DFT results

In the lab, unstrained NbIr (P4/mmm) shows a volume of 15.68 Å³/atom (diffraction). CuAu-type NbIr (+2% uniaxial strain along [001]) was studied in r²SCAN, where its volume equals 16 Å³/atom. Ru3Ni2GeSi4 [Amm2] was studied in GGA-PBEsol, where its volume equals 12 Å³/atom. TaPdCuIn [F-43m] was studied in LAK, where its volume equals 17 Å³/atom. Within GGA-PBEsol, SrCu2O2 [I41/amd] (+1% biaxial strain in the (001) plane) is found to have a volume of 15 Å³/atom. Within PET-OMat-S (machine-learned potential), Rb2ZnCdAs2 [P-4m2] is found to have a volume of 29 Å³/atom. PtZnC4N4 [P42/mcm] (at 3 GPa) was studied in r²SCAN, where its volume equals 17 Å³/atom. gamma-germanium nitride [Fd-3m] (-2.4% biaxial strain in the (110) plane) was studied in PBEsol+D3, where its volume equals 10 Å³/atom. Within optB86b-vdW, antiperovskite Sr3SnO [Pm-3m] is found to have a volume of 27 Å³/atom.